Computed values

Within GGA-PBEsol, NaCl-type TlBr (uniaxial strain ε = +1.2% along [001]) is found to have a low-frequency dielectric constant of 19.2. As measured, unstrained TlBr (BCC, Pm-3m) has a static permittivity of 29.8 (300 K).
Within GGA-PBEsol, gamma-Si3N4 [Fd-3m] is found to have a low-frequency dielectric constant of 12.6. Experiment gives Si3N4 (amorphous) a static permittivity of 7.5 (298 K).
B8 MgTe was studied in GGA-PBE, where its low-frequency dielectric constant equals 20.8. In experiments on MgTe (β, wurtzite, P63mc), the static permittivity is 6.1.
Within GGA-PBEsol, Ti₂SrBaO₆ [#8] (biaxially strained by +3% in the (001) plane) (remark: doubtful) is found to have a low-frequency dielectric constant of 46.7. As measured, unstrained Ba0.5Sr0.5TiO3 (alloy, Pm-3m) has a static permittivity of 1077 (RLC bridge at 1 kHz).